{"compound": "Ag2IBr", "space_group": "Fd-3m", "method": "HSE06", "theoretical band gap [eV]": 1.90}
{"compound": "CrAsP", "space_group": "C2/m", "method": "r2SCAN", "theoretical band gap [eV]": 0.00}
{"compound": "defect chalcopyrite CdAl2Te4", "space_group": "I-4", "method": "an optimally tuned hybrid with spin-orbit coupling", "theoretical band gap [eV]": 2.55}
{"compound": "LiBeSi3N5", "space_group": "P21", "method": "DD-r2SCANH", "theoretical band gap [eV]": 7.34}
{"compound": "Ag3Mg2TaO6", "space_group": "C2/m", "method": "HSE06", "theoretical band gap [eV]": 2.93}
{"compound": "CeIr2B2", "space_group": "Fddd", "method": "r2SCAN", "theoretical band gap [eV]": 0.00, "experimental value": "band gap 0 eV (a metal, no gap)"}
{"compound": "LiTiBi", "space_group": "P4/nmm", "method": "HSE06", "theoretical band gap [eV]": 0.00}
{"compound": "LaCuTe2", "space_group": "Pnma", "method": "HSE06", "theoretical band gap [eV]": 1.49}
{"compound": "PbO2", "space_group": "P-3m1", "method": "DD-RSH-CAM with spin-orbit coupling", "theoretical band gap [eV]": 1.97, "experimental value": "PbO2 (β, P42/mnm): optical gap 1.7 eV"}
{"compound": "NdNiSb", "space_group": "P63/mmc", "method": "r2SCAN", "remark": "4f levels left out", "theoretical band gap [eV]": 0.00}
{"compound": "rock-salt YN", "space_group": "Fm-3m", "method": "r2SCAN", "theoretical band gap [eV]": 0.58, "experimental value": "band gap 1.5 eV"}
{"compound": "MoO2Cl2", "space_group": "Cc", "method": "HSE06", "theoretical band gap [eV]": 3.16}
{"compound": "Ca3(CN2)S2", "space_group": "C2/m", "method": "r2SCAN", "theoretical band gap [eV]": 3.20}
{"compound": "NdTmS3", "space_group": "Cmcm", "method": "r2SCAN", "remark": "4f levels left out", "theoretical band gap [eV]": 1.06}
{"compound": "NaLuS2", "space_group": "R-3m", "method": "r2SCAN", "theoretical band gap [eV]": 2.68}
{"compound": "LiGaSe2", "space_group": "I-42d", "method": "HSE06+D3", "theoretical band gap [eV]": 3.37, "experimental value": "band gap 3.4 eV (powder, optical band gap)"}
{"compound": "TaReO6", "space_group": "R3", "method": "HSE06", "theoretical band gap [eV]": 2.73}
{"compound": "CaO2", "space_group": "I4/mmm", "method": "r2SCAN", "theoretical band gap [eV]": 3.62}
{"compound": "Cd(HF)(AsF6)2", "space_group": "P21/c", "method": "HSE06", "theoretical band gap [eV]": 6.99}
{"compound": "CaLa", "space_group": "P4/mmm", "method": "r2SCAN", "theoretical band gap [eV]": 0.00}
{"compound": "ScIrIn", "space_group": "Pnma", "method": "r2SCAN", "theoretical band gap [eV]": 0.00}
{"compound": "vacancy-ordered double perovskite K2TiCl6", "space_group": "Fm-3m", "method": "TASK", "theoretical band gap [eV]": 2.75}
{"compound": "HfAs2", "space_group": "Pnma", "method": "r2SCAN", "theoretical band gap [eV]": 0.00}
{"compound": "TlI", "space_group": "I4/mmm", "method": "HSE06", "theoretical band gap [eV]": 2.72, "experimental value": "TlI (Cmcm): band gap 2.8 eV"}
{"compound": "CsZrNi2P2", "space_group": "P-3m1", "method": "r2SCAN", "theoretical band gap [eV]": 0.00}
{"compound": "CsYZnSe3", "space_group": "Cmcm", "method": "HSE06", "theoretical band gap [eV]": 3.11, "experimental value": "optical gap 2.29 eV (orthorhombic, (001) face)"}
{"compound": "zinc-blende BePo", "space_group": "F-43m", "method": "HSE06", "theoretical band gap [eV]": 2.20}
{"compound": "CaAl2O4", "space_group": "P2/m", "method": "r2SCAN", "theoretical band gap [eV]": 4.61}
{"compound": "LaPt4In", "space_group": "F-43m", "method": "PBE", "theoretical band gap [eV]": 0.00}
{"compound": "LaRe4Al8", "space_group": "I4/mmm", "method": "PBE", "theoretical band gap [eV]": 0.00}
{"compound": "CaGa2O4", "space_group": "P21/m", "method": "HSE06", "theoretical band gap [eV]": 5.10}
{"compound": "KBiO2", "space_group": "C2/c", "method": "HSE06", "theoretical band gap [eV]": 2.62}